Calculated properties

With PET-OMat-S (machine-learned potential), we obtain for Ni2BiAsP2 [P21] a V/N of 16.6 Å^3/atom.
Calculations on hcp rhenium (10-10) (11.9 Å thick film) with r²SCAN (remark: doubtful: it includes the strain energy of another functional's geometry) yield a surface energy of 3.05 J m-2.
Calculations on the (110) surface of CrFeCoZn [F-43m] (6.1 Å film) with GGA-PBEsol yield an average nearest-neighbor distance of 2.377 Å, a distance between the top and bottom atomic planes of the slab of 4.482 Å and a minimum interatomic distance of 2.170 Å.
With GGA-PBEsol, we obtain for IrCoSi2 [P2_1] (remark: without LO-TO splitting) a top zone-centre optical mode of 423 cm-1.
Calculations on neutral tellurium on the zinc site (site 3 of 3) in HgZnTe2 [P3m1] (periodic cell with 36 atoms) with PBE+D3(BJ) yield a M_tot per cell of 0.000 Bohr magnetons and a maximum spin magnetic moment on a single atom of 0.000 Bohr magnetons.
With r²SCAN, we obtain for zinc-blende boron monophosphide (1 1 0) [F-43m] (8.0 Å thick film) a computed energy gap of 0.80 eV. Measurements on bulk BP (zincblende, F-43m) find a band gap of 2.1 eV (300 K).
Calculations on a two-dimensional crystal of TaAsCl [R3m] (1 layer thick) with PBE+D3(BJ) yield a cleavage energy of 0.54 J m-2.
With GGA-PBE, we obtain for Zn substituting for Ga in GaBP2 [P-4m2] (1 in 8) a lattice parameter a of 3.483 Å, a c-axis lattice parameter of 5.215 Å, an average bond length at the dopant site (4 nearest neighbors) of 2.302 Å and a volume change per atom of -0.567 %.
Calculations on InAlO3 (0 1 0) [Cc] (6.1 Å thick film) with HSE yield a computed minimum vertical band gap of 3.624 eV.
Calculations on a (100) film of RhGe (about 9 Å thick) with r²SCAN yield an average DOS within approximately ±0.2 eV of the Fermi level of 0.617 states/eV per atom.
Calculations on In2ScGaO6 [R3] with GGA-PBEsol yield a harmonic mean of the directional hole effective masses of 1.877 m₀, a VRH shear modulus G of 74.99 GPa, a VRH Young's modulus of 197.4 GPa, a highest zone-center phonon frequency of the computed cell of 632.5 cm-1, an E_mix (ref. InScO3 and InGaO3, both R3c) of 2.876 meV/atom and a Poisson's ratio from the Hill-averaged bulk and shear moduli of 0.316.
Calculations on a (1 0 0)-oriented surface of hafnium titanate (HfTiO4) [Pmn2_1] (7.8 Å thick film) with GGA-PBEsol yield an ionisation energy of 7.43 eV.
With WC, we obtain for Ag4AlGa3O8 [R-3m] a CBM effective mass of 0.34 m₀.
With PET-OMAD-S (machine-learned potential), we obtain for Ge3SSeTe [Cm] (remark: without LO-TO splitting) a top zone-centre optical mode of 224 cm-1.
Calculations on ZnSiSe3 (11-20) [R3c] (9.7 Å thick film) with GGA-PBE (remark: doubtful: the cells may differ in a second way, such as a distortion that only some of them made, so their differences needn't come from the stated change) yield an average nearest-neighbor distance of 2.288 Å, a distance between the top and bottom atomic planes of the slab of 11.59 Å and a minimum interatomic distance of 2.206 Å.
Calculations on Mg2ZnO3 (1 0 0) [C2/m] (12.8 Å thick film) with PET-OMAD-S (machine-learned potential) yield a surface energy of 0.84 J m-2.
Calculations on the (101) surface of L10 NiFe [P4/mmm] (12.3 Å film) with WC (remark: doubtful: it includes the strain energy of another functional's geometry) yield a surface energy of 2.47 J m-2.
With GGA-PBE, we obtain for an antimony atom occupying a tellurium lattice site in TiRuTe [F-43m] (site fraction 1/8) (remark: doubtful: it includes the strain energy of another functional's geometry) an energy of substitution of 0.38 eV.
With GGA-PBE, we obtain for the (110) surface of Ti2ZnSn [Pmmm] (7.1 Å film) a work function φ of 3.86 eV.
With HSE06@PBE, we obtain for γ-GaSe [R3m] a computed energy gap of 1.70 eV. In the lab, GaSe (R3m) shows a band gap of 2.0 eV.
With GGA-PBEsol, we obtain for the (001) surface of RuCoGeSi [P21] (4.7 Å film) a net magnetization of 0.25 Bohr magnetons per atom.
Calculations on GaAl4As5 (0 1 0) [Imm2] (10.1 Å thick film) with GGA-PBE (remark: doubtful: it includes the strain energy of another functional's geometry) yield a surface energy of 0.71 J m-2.
Calculations on beta-TaNO (0 1 0) [P2_1/c] (5.1 Å thick film) with GGA-PBE yield a surface energy of 2.88 J m-2.
With GGA-PBEsol, we obtain for Hf2CN (1 1 0) [P4/mmm] (9.1 Å thick film) a work function φ of 3.04 eV.
Calculations on the (100) surface of CsBaI3 [Pnma] (9.1 Å film) with r²SCAN yield an ionisation energy of 6.21 eV.
Calculations on a neutral missing selenium atom (next to 2 Sn and 1 Zr) in ZrSnSe4 [Imma] (vs. pure elements, 24 atoms/cell) with GGA-PBE yield an E_form of 0.48 eV.
With SCAN, we obtain for Nb6AlSn [Pm-3] (remark: doubtful: the cell and its end members may not have kept one structure) an E_mix (ref. Nb3Al and Nb3Sn, both Pm-3n) of 3.744 meV/atom.
With PBE+D3(BJ), we obtain for a phosphorus atom occupying a selenium lattice site (site 5 of 7) in W2Mo2SSe7 [Pm] (site fraction 1/14) an energy of substitution of 1.18 eV.
Calculations on CaZn2Sb2 (11-20) [P-3m1] (4.4 Å thick film) with GGA-PBEsol yield an EA of 3.35 eV.
Calculations on Ru2PtCoAl2 (1 1 0) [P4mm] (4.1 Å thick film) with GGA-PBE yield a surface energy of 1.88 J m-2.
Calculations on a neutral missing sulfur atom in Pt2SSe3 [P3m1] (vs. pure elements, 24 atoms/cell) with TPSS (remark: doubtful: it includes the strain energy of another functional's geometry) yield an E_form of 1.53 eV.
With HSE06@PBE, we obtain for a nitrogen atom occupying an oxygen lattice site (site 2 of 3) in BaSrHf2O6 [Cmmm] (doped with 8.33% nitrogen) a computed largest gap near E_F of 2.518 eV, a computed occupied-unoccupied gap of 1.887 eV, a M_tot per cell of 1 Bohr magnetons and a maximum spin magnetic moment on a single atom of 0.249 Bohr magnetons.